formula & symmetry & system & method & remark & result & expt. \\
\hline
Ba & Fm-3m & (111) surface, 3.6 Å film & r2SCAN & - & average nearest-neighbor distance 4.562 Å; slab thickness between the outermost nuclei 0.000 Å; minimum distance between any two atoms 4.562 Å & - \\
Mo₃SSe₅ & No. 8 & - & PBE+D3(BJ) & - & unit-cell parameter a 12.73 Å; cell length b 3.261 Å; lattice parameter c 9.823 Å; density ρ 6.830 g/cc; average nearest-neighbor distance 2.482 Å; lattice parameter β (conventional cell) 121.5 degrees & - \\
HfZrS2Se2 & Cm & - & PBE+D3(BJ) & - & volume per atom 23.0 Å^3/atom & - \\
Li₃Mg₂ & No. 2 & neutral Li_{Mg}, 35-atom supercell & PBE & - & DOS near EF (about ±0.4 eV) 0.457 states/eV per atom & - \\
SrHBr(100) surface & No. 129 & slab thickness = 8.4 Å & r2SCAN & - & E_vac − E_VBM 5.64 eV & - \\
3R-MoS₂ & - & two-dimensional (2D) nanosheet, 1L nanosheet & HSE06@PBE & - & EA 3.87 eV & MoS2 (P63/mmc): electron affinity 4 eV \\
MgZn2O3 & P3m1 & neutral O vacancy (site 2 of 6), 36-atom cell & PBE & - & mean outward displacement of first-shell atoms from the defect site 0.022 Å; largest host-atom relaxation distance 0.034 Å & - \\
tungstenite (WS₂) & No. 194 & two-dimensional (2D) nanosheet, 1L nanosheet & PBE0@PBE & - & EA 3.21 eV & WS2 (R3m): electron affinity 3.62 eV (film, 1 layer, inverse photoemission with UPS) \\
lautite (CuAsS) & Pnma & - & r2SCAN & - & calculated electronic band gap 0.00 eV & - \\
Cd₃ZnS₂Se₂ & No. 35 & - & Stillinger-Weber (force field) & - & volume per atom 24.9 Å^3/atom & - \\
TeSe₅ & No. 1 & Bi_{Se} (site 3 of 5), 1/25 substitution & PBEsol & - & unit-cell parameter a 4.111 Å; cell length b 6.677 Å; lattice parameter c 6.720 Å; per-atom volume change ΔV/V0 1.085 % & - \\
In₂GaSb₃(100) surface & No. 44 & slab thickness = 9.0 Å & PBEsol & - & surface formation energy 0.47 J/m^2 & - \\
Sr₂AuC & - & film, in (001) orientation,, about 10 Å thick, with arsenic in place of the outermost gold & PBEsol & - & calculated electronic band gap 0.00 eV & - \\
LiNbO3-type LiTaO₃(112̄0) surface & - & slab thickness = 7.8 Å & PBE & - & surface formation energy 1.25 J/m^2 & - \\
GeSi₂N₄(010) surface & No. 11 & slab thickness = 7.5 Å & PBE & - & E_vac − E_VBM 5.82 eV & - \\
HfZr2N3 & Pmmn & (010) surface, 6.9 Å film & PBE & - & surface formation energy 1.38 J/m^2 & - \\
TiNiSi₂ & No. 47 & Zn_{Ni}, 1/8 substitution & PBEsol & - & DOS near EF (about ±0.4 eV) 0.469 states/eV per atom & - \\
InAl₆P₇ & No. 8 & neutral In_{Al} (site 4 of 6), 42-atom supercell, referenced to the pure elements & PBE & doubtful: it includes the strain energy of another functional's geometry & ΔEf 0.98 eV & - \\
PtS₂ & No. 164 & two-dimensional (2D) nanosheet, 3L & rev-vdW-DF2 & - & EA 4.92 eV & - \\
CoAl & No. 166 & Ru_{Co}, 1/16 substitution & PBEsol & - & DOS near EF (about ±0.4 eV) 0.933 states/eV per atom; spin polarization P close to the Fermi level -21.84 %; maximum atom-resolved spin moment 0.637 μB & - \\
BiCuSeO(100) surface & No. 129 & slab thickness = 5.8 Å & PW91 & doubtful: it includes the strain energy of another functional's geometry & surface formation energy 0.46 J/m^2 & - \\
TaSnSe₄ & - & two-dimensional (2D) nanosheet & WC & doubtful & workfunction 5.26 eV & - \\
Ti4Ru5Ni & P4/mmm & - & PBE & - & DOS near EF (about ±0.4 eV) 0.745 states/eV per atom; spin polarization P close to the Fermi level -13.42 %; maximum atom-resolved spin moment 0.613 μB & - \\
Pd & - & In_{Pd}, 1/27 substitution & LAK & - & DOS near EF (about ±0.4 eV) 1.498 states/eV per atom & - \\